Calculated properties

B19 TiPt, (100) face, 9.1 Å slab; r²SCAN (remark: doubtful: the cells may differ in a second way, such as a distortion that only some of them made, so their differences needn't come from the stated change); workfunction 4.4 eV
lutetium sulfide (Lu$_{2}$S$_{3}$) [R$\bar{3}$c], (0001) face, 12.0 Å slab; HSE06@PBE; calculated electronic band gap 3.3 eV [expt.: bulk Lu2S3 (R-3c): band gap = 3.2 eV]
ordered W$_{0.25}$Mo$_{0.75}$Te$_{2}$ [P$\bar{6}$m2], neutral tellurium vacancy (site 4 of 4), supercell size: 36 atoms; GGA-PBE; calculated maximum bandgap in the neighbourhood of the Fermi energy 0.349 eV; calculated HOMO-LUMO gap 0.349 eV
ScAlN2 [R-3m]; PW91; calculated smallest direct gap 2.588 eV
BaZnOS [Cmcm], strontium replacing barium, substitution level 1/8; GGA-PBEsol; substitution energy E$_{sub}$ 0.1 eV
calcium fluoride (CaF$_{2}$) [Pnma], (001) face, 13.9 Å slab; DFT-LDA (remark: doubtful: it includes the strain energy of another functional's geometry); γ$_{surf}$ 0.7 J/m2 [expt.: CaF2 (Fm-3m): surface energy = 0.45 J/m² (experimental)]
beta-InSe [P6$_{3}$/mmc]; DFT-LDA; volume per atom 28 A^3/atom
intermetallic IrCuAl$_{2}$, (110) slab, ~8 Å thick, outermost Al replaced by Ta; GGA-PBEsol; N(E) within ~0.2 eV of E$_{F}$ 0.645 states/eV per atom